Simulation summary

Mo7RhNi2 in P3m1; PBEsol; theoretical E_gap: 0.00 eV
C₆H₁₄AgN₄O₁₂ in P1̄, -1% isotropic strain within the (001) plane; HSE06+D3(BJ); theoretical E_gap: 0.00 eV
Ge4SeS3 in Cm; HSE06; theoretical E_gap: 0.96 eV
ordered Mg₁.₅Zn₀.₅VO₄ in R3̄m, uniaxial strain ε = +2.4% along [0001]; HSE06; theoretical E_gap: 0.00 eV
Na4AlGaF10 in C2/m, +5.4% shear strain between [100] and [010]; HSE06; theoretical E_gap: 8.15 eV
Sr₃PbSn₂O₉ in P3̄m1; HSE06; theoretical E_gap: 1.86 eV
TaIrGe in P4̄2m; HSE06; theoretical E_gap: 0.00 eV [measured: TaIrGe (cubic half-Heusler (LiAlSi-type), F-43m): band gap = 1.64 eV (ceramic, 300 K, UV-vis diffuse reflectance)]
NaAu₃HfTe₄ in P4̄3m; HSE06; theoretical E_gap: 1.35 eV